Calculated properties

Compound  Space group  Case  observed  Theory  Remark  Result
In4GaAs5  I-4  -  -  HSE06 with spin-orbit coupling  -  band gap by HSE06 with spin-orbit coupling 0.46 eV; inversion energy by HSE06 (negative if inverted) 0.46 eV
orthorhombic MoCr2C2  Pnma  -  -  DFT (r2SCAN)  -  density 7.76 g/cm³; energy above competing phases 59 meV/atom; cohesive energy 5.57 eV/atom; states at Fermi level 0.57 per eV per atom
hexagonal La3Mg3Ni2Zn  P-62m  (11-20) slab, non-spin-polarized  -  DFT (PBEsol)  -  surface energy 1.0 J/m²
tetragonal SrN2  I4/mmm  -  -  r²SCAN+rVV10  -  mean surface energy of the equilibrium shape 0.64 J/m²; share of the equilibrium shape on its main form of face 72 %; flatness of the equilibrium shape 1; elongation of the equilibrium shape 1.28; formation energy of a 5 nm particle -0.640 eV per atom
monoclinic TlCa15YSi7O32  Pm  non-spin-polarized  -  PBE0  -  formation energy -3.1 eV per atom
orthorhombic Sr2Ca(SO4)F4  Pmma  -  -  hybrid DFT (HSE06)  -  volume 14 Å³ per atom
monoclinic Mg2C3  C2/m  -  density = 2.58 g/cm³ (β, monoclinic)  DFT (r2SCAN)  -  density 2.59 g/cm³; energy above competing phases 112 meV/atom; cohesive energy 5.14 eV/atom
Ga10As13I3  Pm-3  -  -  DFT (r2SCAN)  -  density 5.53 g/cm³; energy above competing phases 175 meV/atom; cohesive energy 2.90 eV/atom; states at Fermi level 0.07 per eV per atom
monoclinic SmZr2N3  C2/m  -  -  DFT (r2SCAN)  -  formation energy -1.9 eV per atom
orthorhombic HfTa3Ni2  Fmm2  (111) slab, non-spin-polarized  -  DFT (r2SCAN)  -  surface energy 2.6 J/m²
hexagonal Sc3Co11B4  P6/mmm  (0001) slab  -  DFT (r2SCAN)  -  adsorption energy of whole NH3 in r2SCAN -0.65 eV
Nb2S3  P-31m  -  Nb2S3 (phase not stated): density = 5.9 g/cm³ (pycnometry)  DFT (PBEsol)  -  density 5.43 g/cm³; energy above competing phases 16 meV/atom; states at Fermi level 0.30 per eV per atom
trigonal Hf2C  P-3m1  -  -  DFT (r2SCAN)  -  density 12.41 g/cm³; cohesive energy 7.51 eV/atom; states at Fermi level 0.573 per eV per atom
trigonal Li3Ag2Sc3In2O10  P-3m1  -  -  evGW0  -  computed band gap 3.9 eV
CuAl2VN4  I-42m  -  -  DD-r²SCANH with spin-orbit coupling  -  computed band gap 1.9 eV
Sr3SnSeS3  Pm-3m  -  -  DFT (r2SCAN)  -  magnetic moment 0.0 μB per atom
Mg4Ir7Ge6  Im-3m  -  -  DFT (r2SCAN)  -  shear modulus 84 GPa; Young's modulus 217 GPa
Sr2Mg3AgAs4  P3m1  -  -  DFT (r2SCAN)  -  volume 25 Å³ per atom
alpha-GaPO4  -  -  band gap = 7.1 eV, density = 3570 kg/m³  HSEsol  -  computed least direct gap 6.86 eV; density 3.55 g/cm³; energy above competing phases -64 meV/atom
Ti8Ru8Ir8Ga7Si  F-43m  -  -  DFT (r2SCAN)  -  bulk modulus 250 GPa
rhombohedral BaSnN2  R-3m  -  -  DFT (r2SCAN)  -  bulk modulus 126 GPa
hexagonal LaScO3  P6_3/mmc  -  -  hybrid DFT (HSE06)  -  formation energy -3.6 eV per atom
hexagonal Ti3SiN2  P6_3/mmc  -  -  DFT (r2SCAN)  -  bulk modulus 219 GPa
β-Si3N4  P63/m  -  volume = 10.40 Å³/atom (295 K, diffraction)  DFT (r2SCAN)  -  volume 10 Å³ per atom
hexagonal Hf2Zr4Pb2SnC4  P-6m2  -  -  DFT (PBEsol)  -  shear modulus 82 GPa; Young's modulus 201 GPa
monoclinic Ca8Zn2Zr3O16  C2/m  -  -  DFT (r2SCAN)  -  volume 14 Å³ per atom
cubic Mg15BeO16  F-43m  (100) slab  -  DFT (LDA)  perhaps lowered by a distortion  surface energy 0.6 J/m²
RbNi14Cu7Zn5Te2  P4mm  -  -  DFT (r2SCAN)  -  formation energy -0.1 eV per atom
cubic ScTiN  F-43m  -  -  DFT (r2SCAN)  -  bulk modulus 128 GPa
orthorhombic Na3SbO  Cmc2_1  -  -  G₀W₀@r²SCAN, before the exciton  -  computed band gap by G0W0, before the exciton 2.00 eV
LaSbSe  P4/nmm  -  -  DFT (r2SCAN)  -  density 6.65 g/cm³; energy above competing phases -106 meV/atom; cohesive energy 4.76 eV/atom; states at Fermi level 0.09 per eV per atom
Pt2Al3  P-3m1  (10-10) surface  -  DFT (r2SCAN)  -  surface energy 1.6 J/m²